{"compound": "vanadium pentoxide (V₂O₅)", "space_group": "#43", "method": "HSE", "computed smallest direct band-gap energy Eg,dir [eV]": 4.18, "observed": "V2O5 (Pmmn): smallest direct gap = 2.3 eV (powder, diffuse reflectance)"}
{"compound": "PdAl₃(0001) surface", "space_group": "#194", "method": "GGA-PBEsol", "E_surf [J/m2]": 0.6}
{"compound": "In₄SnTe₄", "space_group": "#205", "method": "HSE", "computed smallest direct band-gap energy Eg,dir [eV]": 1.37}
{"compound": "Mg3HgS4", "space_group": "P-43m", "method": "HSE", "computed energy gap [eV]": 3.0}
{"compound": "alpha-PbO2-type germanium dioxide", "space_group": "#60", "method": "r²SCAN", "atomic volume [Å3/atom]": 9, "observed": "GeO2 (P42/mnm): volume = 9.20 Å³/atom (diffraction)"}
{"compound": "Zn₂SiS₄", "space_group": "#82", "method": "r²SCAN", "formation energy per atom [eV per atom]": -0.9}
{"compound": "Ba₄Zn₂O(001) surface", "space_group": "#129", "method": "r²SCAN", "r2SCAN-calculated energy of nondissociative adsorption of NH₃ [eV]": -0.47}
{"compound": "HgCdZn(SH)S2Cl", "space_group": "P3m1", "method": "HSE06+D3", "computed energy gap [eV]": 1.9}
{"compound": "Na2Ta4O11", "space_group": "R-3c", "system": "no spin", "method": "r²SCAN+U", "crystallographic density Dx [g cm⁻³]": 7.69, "observed": "Na2Ta4O11 (natrotantite, R-3c): density = 7.706 g/cm³ (calculated from X-ray cell)"}
{"compound": "MgZnSnO₄", "space_group": "#91", "method": "HSE", "formation energy per atom [eV per atom]": -2.0}
{"compound": "tantalum pentoxide (Ta₂O₅)", "space_group": "#10", "method": "r²SCAN", "crystallographic density Dx [g cm⁻³]": 7.90, "energy above the lowest-energy combination of other phases [meV per atom]": 32, "E_coh per atom [eV per atom]": 7.36, "observed": "Ta2O5 (phase not stated): density = 7.93 g/cm³ (298 K), cohesive energy = 7.16 eV per atom (atomization enthalpy at 298 K, from measured heats, thermochemical cycle)"}
{"compound": "MgTiN₂(100) surface", "space_group": "#227", "method": "r²SCAN", "E_surf [J/m2]": 1.2}